First-principles data

HfZr5GaSb2 (Amm2) (-2% biaxial strain in the (001) plane) was studied in HSE06, where its volume per atom equals 21 Å3/atom.

Within r²SCAN, WTiSi2C4 (P3m1) (P3m1 order with 20% unlike pairs) is found to have a volume per atom of 12 Å3/atom.

LiO2Br (P42/ncm) (-1.2% biaxial strain in the (001) plane) was studied in HSE06+D3, where its volume per atom equals 14 Å3/atom.

Within r²SCAN, Ca5Pb4Al (P4/mmm, no. 123) (at 0.5 GPa) is found to have a volume per atom of 29 Å3/atom.

C3H6S (P21/c, no. 14) (at 3 GPa) was studied in HSE06+D3(BJ), where its volume per atom equals 8 Å3/atom.

Within GFN1-xTB (tight binding), hcp Pd (P63/mmc) is found to have a volume per atom of 16 Å3/atom. When Pd (Fm-3m) is measured, the volume is 14.71 Å³/atom (diffraction).

tetragonal CHN (I4mm, no. 107) (at 2 GPa) was studied in HSE06+D3, where its volume per atom equals 11 Å3/atom.

Within r²SCAN, CrGeAl2 (I4/mmm, no. 139) (at 5 GPa) is found to have a volume per atom of 14 Å3/atom.

Within vdW-DF-cx, GeSe (germanium monoselenide) (P63/mmc, no. 194) is found to have a volume per atom of 23 Å3/atom. When GeSe (Pnma) is measured, the volume is 22.57 Å³/atom (diffraction).

Within PET-MAD-S 1.6 (machine-learned potential), Ba3Ag3Cd2InGe6 (F222, no. 22) is found to have a volume per atom of 24 Å3/atom.

Within r²SCAN, CrCo4Ga3 (P4/mmm, no. 123) (at 4 GPa) is found to have a volume per atom of 11 Å3/atom.

3R-niobium disulphide (R3m, no. 160) (at 2 GPa) was studied in LDA, where its volume per atom equals 17 Å3/atom.

SrHfPb2O6 (F-43m, no. 216) was studied in r²SCAN, where its volume per atom equals 15 Å3/atom.

Sn7S5SeTe (R3m, no. 160) was studied in r²SCAN, where its volume per atom equals 27 Å3/atom.

Within SCAN+rVV10, cubic perovskite BaNbO3 (Pm-3m, no. 221) (-0.5% biaxial strain in the (111) plane) is found to have a volume per atom of 14 Å3/atom. In experiments on unstrained BaNbO3 (Pm-3m), the volume is 13.18 Å³/atom (diffraction).

Nb3Ru4In (R-3m, no. 166) was studied in PET-MAD-S 1.6 (machine-learned potential), where its volume per atom equals 16 Å3/atom.

Ga2Al4Sb3As3 (P3m1, no. 156) was studied in r²SCANh, where its volume per atom equals 26 Å3/atom.

Within PBEsol, YHfNO2 (I212121, no. 24) (at 20 GPa) is found to have a volume per atom of 12 Å3/atom.

tetragonal scheelite bismuth orthovanadate (-2% uniaxial strain along [001]) was studied in PBEsol, where its volume per atom equals 12 Å3/atom. Experiment gives unstrained BiVO4 (Pbcn) a volume of 13.44 Å³/atom (diffraction).

moganite (silicon dioxide) was studied in r²SCAN, where its volume per atom equals 13 Å3/atom. Experimentally, it has a volume of 12.67 Å³/atom (298 K, diffraction).

Within PBEsol, Ca3Cu7MgZn (R3m, no. 160) is found to have a volume per atom of 16 Å3/atom.

Within SevenNet-0 (machine-learned potential), Gd2AgZn (P4/mmm, no. 123) (+1% biaxial strain in the (001) plane) is found to have a volume per atom of 24 Å3/atom.

Within r²SCAN, Ag2SnS2Te (Cmc21, no. 36) (+1% uniaxial strain along [100]) is found to have a volume per atom of 27 Å3/atom.

Within MACE-MPA-0 (machine-learned potential), Rb2AgAsF6 (Fm-3m, no. 225) is found to have a volume per atom of 19 Å3/atom.